Simulation summary

- Al2In3N2As3 (space group R3m, rhombohedral): HSE06 density of states N(E) averaged over approximately E_F ± 0.2 eV 0.098 states/eV per atom
- Ag2NaCsSe2 (space group P-3m1, trigonal): PET-MAD-S 1.6 (machine-learned potential) V/N 27.1 Å³ per atom
- Cd5Hg3S5Se3 (space group P3m1, trigonal): PBEsol formation energy from the elements -0.46 eV atom⁻¹
- In7As5Sb2 (space group I-4m2): PBEsol (remark: without LO-TO splitting) highest-frequency Γ mode without LO–TO splitting 213 cm^-1
- VAlO4 (space group Fd-3m, cubic): r2SCAN+D3(BJ)-ATM formation energy from the elements -2.70 eV atom⁻¹
- AlCu5Ag2 (space group I4/mmm, tetragonal): PBEsol V/N 13.1 Å³ per atom
- AgLiTe (space group Cmme, orthorhombic): MACE-MPA-0 (machine-learned potential) lowest zone-center optical phonon frequency (negative if imaginary) 19.56 cm^-1
- PdHfGe (space group F-43m, cubic): PBEsol ρ_calc 10.68 g/cc, average nearest-neighbour interatomic distance 2.623 angstrom, unit-cell parameter a 6.058 angstrom, mean distance between the hafnium site and the 4 closest atoms 2.623 angstrom
- Si2CGe (space group Fmm2): LDA lowest zone-center optical phonon frequency (negative if imaginary) 156.3 cm^-1
- Mg3ZnO (space group Pm-3m): SevenNet-0 (machine-learned potential) V/N 15.2 Å³ per atom
- Zr6Cr3Ir2Au (space group Cmmm): r2SCAN V/N 18.0 Å³ per atom
- VSn3S7Te (space group P3m1, trigonal): HSE06+D3(BJ) net magnetization 0.10 μB/atom
- CuTaHf (space group I4mm, tetragonal): AM05+SOC (remark: doubtful: it includes the strain energy of another functional's geometry) formation energy from the elements 0.06 eV atom⁻¹
- trigonal BaSi2 (space group P-3m1), -2.4% uniaxial strain along [0001]: OFR2 V/N 24.6 Å³ per atom [experiment: unstrained BaSi2 (P-3m1): volume 25.20 Å³/atom (diffraction)]
- ZrTiSe3Te (space group P3m1, trigonal): rVV10 V/N 25.4 Å³ per atom
- YLaO3 (space group C2/m, monoclinic): HSE06 (remark: doubtful: the cell and its end members may not have kept one structure) enthalpy of mixing ΔH_mix from the C2/m end members Y2O3 and La2O3 27.06 meV atom⁻¹
- Ti2SiMoC4 (space group P3m1): PET-OMat-S (machine-learned potential) lowest zone-center optical phonon frequency (negative if imaginary) 81.76 cm^-1
- BiNaF4 (space group I41/amd, tetragonal): HSE06 (remark: doubtful) hole eff. mass (directional harmonic avg.) 3.357 m_0
- BiSb3Se2Te4 (space group R3m, rhombohedral): r2SCAN+D3(BJ) (remark: doubtful: the gap is so narrow that the bands may be inverted) effective mass of electrons 0.10 m_0
- NiAl4Ge (space group P4/mmm): HSE06 lowest zone-center optical phonon frequency (negative if imaginary) 124.9 cm^-1
- Mo2Si (space group P-62m): PBEsol+DMFT theoretical electronic band gap 0.00 eV
- VZrGe (space group I4/mmm, tetragonal): HISS density of states N(E) averaged over approximately E_F ± 0.4 eV 0.366 states/eV per atom
- AlPd2Pt (space group P4/mmm, tetragonal), at the lattice parameters of PtPd2In: rev-vdW-DF2 (remark: without LO-TO splitting) highest-frequency Γ mode without LO–TO splitting 176 cm^-1
- Li4Na2PSb (space group Pmm2, orthorhombic): optPBE-vdW theoretical electronic band gap 0.64 eV
- Pb2ZrTiO6 (space group Cm): PBEsol lowest zone-center optical phonon frequency (negative if imaginary) 28.69 cm^-1, average ε_∞ 6.484, long-wavelength index of refraction (isotropic average) 2.546 [experiment: PbZr0.5Ti0.5O3 (alloy, P4mm): refractive index 2.54 (film, ellipsometry at 633 nm); PbZr0.5Ti0.5O3 (perovskite, P4mm): electronic permittivity 5.64 (film, spectroscopic ellipsometry)]
- Pt2Zr2Se7Te (space group P3m1, trigonal), ε_[1-100] = +0.5%, uniaxial: optB86b-vdW density of states N(E) averaged over approximately E_F ± 0.4 eV 0.261 states/eV per atom
- CdS (space group Pmmn, orthorhombic): r2SCAN unit-cell parameter a 4.187 angstrom, lattice parameter b 12.89 angstrom, cell length c 6.161 angstrom, ρ_calc 4.329 g/cc, average nearest-neighbour interatomic distance 2.527 angstrom [experiment: CdS (greenockite, hexagonal, P63mc): density 4.82 g/cm³]
- TiSc4O8 (space group C2/m, monoclinic), (010)-plane biaxial strain: +0.75%: r2SCAN unit-cell parameter a 12.05 angstrom, lattice parameter b 3.097 angstrom, cell length c 10.20 angstrom, ρ_calc 3.692 g/cc, average nearest-neighbour interatomic distance 2.002 angstrom, minimum first-shell distance around O 1.986 angstrom
- LaAgOS (space group Cmme), on the lattice of LaAuOS: MS0 theoretical minimum direct band gap 2.054 eV
- TiW2 (space group P-3m1): r2SCAN+rVV10 density of states N(E) averaged over approximately E_F ± 0.2 eV 0.995 states/eV per atom, Fermi velocity averaged over the Fermi surface 3.744 10⁵ m/s, orientationally averaged unscreened plasma frequency 5.903 eV, ω_p (basal plane) 5.979 eV, c-axis Drude plasma frequency 5.749 eV, ρ_0λ averaged over transport directions 6.991 10⁻¹⁶ Ω m²
- Ga2Ba (space group I41/amd, tetragonal): PET-MAD-S 1.6 (machine-learned potential) (remark: doubtful: the cell is unstable against strain in DFT) G_H 18.78 GPa, Young's modulus (Voigt–Reuss–Hill average) 48.09 GPa, C11 48.36 GPa, C12 38.74 GPa, C13 18.47 GPa, C33 81.49 GPa
- SrAl2Si2O8 (space group P-3), on the lattice of BaAl2Si2O8: HSE06 theoretical electronic band gap 6.44 eV